At the AM05 level, cubic lanthanum phosphide LaP<sub>2</sub> (space group No. 225) (remark: without LO-TO splitting) shows a maximum zone-center phonon frequency (no LO-TO splitting) of 205 cm^-1. When FeNi (alloy, Fm-3m) is measured, the saturation moment per atom is 1.64 μB (magnetic induction). At the LDA (VWN) level, rhombohedral Fe-Ni compound FeNi (space group No. 166) shows a total magnetic moment per atom of 1.5 μB/atom.